Calculated properties

DFT (LDA) predicts that wurtzite ZnS ((0001) plane strained biaxially by +0.75%) has a calculated smallest direct gap of 2.187 eV. Measurements on unstrained ZnS (2H, P63mc) find a band gap of 3.91 eV (2 K, gap at Gamma). HSE06@PBE predicts that cristobalite-type BPO4 ((100) plane strained biaxially by +3%) has a calculated smallest direct gap of 9.155 eV. PBE+D4 gives zinc-blende BAs ((001) plane strained biaxially by +1.5%) a calculated smallest direct gap of 3.022 eV. When unstrained BAs (zinc blende, F-43m) is measured, the smallest direct gap is 4.12 eV (300 K, spectroscopic ellipsometry). DFT-HSE06 predicts that Li2CN2 (space group I4/mmm) has a calculated smallest direct gap of 4.927 eV.